{"compound": "SrY2Si3O10", "space_group": "P-1", "method": "DFT-r2SCAN", "net spin moment [μB per atom]": 0.00}
{"compound": "RbBiSe2", "space_group": "R-3m, No. 166", "method": "r²SCAN+rVV10", "net spin moment [μB per atom]": 0.00}
{"compound": "AuBe", "space_group": "P213", "method": "DFT-r2SCAN", "net spin moment [μB per atom]": 0.00}
{"compound": "CrB-type PrNi", "method": "DFT-r2SCAN", "remark": "4f moments left out", "net spin moment [μB per atom]": 0.00, "experimental value": "saturation moment per atom = 1.13 μB (bulk magnetization)"}
{"compound": "Y2CSe", "space_group": "R-3m, No. 166", "method": "DFT-r2SCAN", "net spin moment [μB per atom]": 0.00}
{"compound": "Rb2WBr6", "space_group": "Fm-3m, No. 225", "method": "DFT-r2SCAN", "net spin moment [μB per atom]": 0.00}
{"compound": "GaAlSb2", "space_group": "R3m", "method": "HSEsol", "net spin moment [μB per atom]": 0.00}
{"compound": "Sr2NiNbO6", "space_group": "I4/m, No. 87", "method": "DFT-r2SCAN", "remark": "the magnetic order is undecided", "net spin moment [μB per atom]": 0.00}
{"compound": "cristobalite-like GeSe2", "space_group": "I-42d", "method": "r²SCAN+rVV10", "net spin moment [μB per atom]": 0.00}
{"compound": "LiNbO3-type MgSnO3", "method": "DFT-HSE06", "net spin moment [μB per atom]": 0.00}
{"compound": "CrNb3S6", "space_group": "P6322", "method": "r²SCAN+rVV10", "net spin moment [μB per atom]": 0.30, "experimental value": "saturation moment per atom = 0.27 μB (magnetometry)"}
{"compound": "rock-salt GeSe", "space_group": "Fm-3m", "method": "DFT-r2SCAN", "net spin moment [μB per atom]": 0.00}